Computed values

r2SCAN run on SrCa2SnS4 (space group R-3m) finished: density = 3.48 g/cm³, atomisation energy per atom = 4.54 eV atom⁻¹
self-consistent phonons (a learned potential corrected by PBEsol, on DFT's structure as the potential relaxed it when warm) run on LaZn2Al2 (space group I4/mmm), temperature: 300 finished: static frequency of the softest superlattice mode at room temperature from SCPH using an interatomic potential corrected to PBEsol = 50 1/cm, static-limit frequency of the softest cell-doubling zone-boundary mode at room temperature from SCPH with a PBEsol-corrected interatomic potential = 82 1/cm, static frequency of the lowest zone-centre optic mode at room temperature from SCPH using a potential corrected to PBEsol = 93 1/cm, anharmonicity measure σ at room temperature (SCPH, PBEsol-corrected potential) = 0.20, volume per atom at room temperature (SCPH, PBEsol-corrected ML potential) = 19.53 Å³/atom, F_vib(300 K) from SCPH with a PBEsol-corrected MLIP = -18.7 meV per atom; vs observed: volume 20.29 Å³/atom (diffraction)
r2SCAN run on SrYbNi2N2 (space group P-4m2) finished: atomic volume = 15.3 Å³/atom
r2SCAN run on Mn2FeP2 (space group P-4m2) finished: ΔE_f = -0.46 eV atom⁻¹
r2SCAN+rVV10 run on rhombohedral silver bismuth selenide finished: atomic volume = 24.4 Å³/atom; vs observed: volume 24.77 Å³/atom (diffraction)
r2SCAN run on Ag5Te2Br (space group P4/ncc) finished: density = 7.55 g/cm³, atomisation energy per atom = 2.68 eV atom⁻¹, Fermi-level density of states = 0.004 per eV per atom
PBEsol run on Mg3Zn5B (space group P-62m) finished: total magnetic moment per atom = 0.00 μB/atom
r2SCAN run on Fe2RhPt (space group I4/mmm) finished: rms Fermi velocity = 4.37 10⁵ m/s
rev-vdW-DF2 run on Rb2Cu2GeS4 (space group C222) finished: calculated energy band gap = 1.21 eV
r2SCAN run on Sc2HgH2 (space group I4/mmm) finished: plasma energy ħω_p (r2SCAN) = 3.84 eV, electrical resistivity of a square nanowire 8 nm wide at room temperature (r2SCAN) = 32.9 micro-ohm cm, phonon-limited resistivity at 77 K from the Ziman formula (r2SCAN) = 6.65 micro-ohm cm, phonon-limited TCR at room temperature = 0.355 % per K, r2SCAN Drude scattering time τ at room temperature = 10.2 fs, ratio of the largest to the smallest principal resistivity calculated with r2SCAN = 2.47
r2SCAN run on delafossite copper indium oxide (space group R-3m) finished: r2SCAN-calculated average m_h* = 2.73 m0, electron effective mass for density of states calculations = 0.50 m0, minimum directional electron effective mass = 0.48 m0, heaviest principal electron mass = 0.56 m0, CB to CB+1 separation ΔE at the CBM k-point = 3.81 eV, DOS effective mass m_d* for holes = 13.14 m0
r2SCAN run on monoclinic lanthanum phosphate finished: static dielectric constant ε_0 = 12.1; vs observed: static permittivity 11.1 (ceramic, microwave frequency)
r2SCAN+rVV10 run on Li2PtN2 (space group P-3m1) finished: total magnetic moment per atom = 0.00 μB/atom
r2SCAN, quasi-harmonic to first order run on Pr2Ni5B4 (space group C2/m) finished: average linear CTE at room temperature (r2SCAN) = 9.1 10⁻⁶/K, r²SCAN mean coefficient of linear thermal expansion (CLTE) between 300 and 1000 K = 10.5 10⁻⁶/K, r2SCAN Grüneisen parameter γ at room temperature = 1.49, (∂P/∂T)_V at room temperature (r2SCAN) = 4.06 MPa/K
r2SCAN run on A15 V3Ir (space group Pm-3n) finished: room-temperature resistivity = 16.8 micro-ohm cm
r2SCAN run on RbInClF (space group Cc) finished: ΔE_f = -1.98 eV atom⁻¹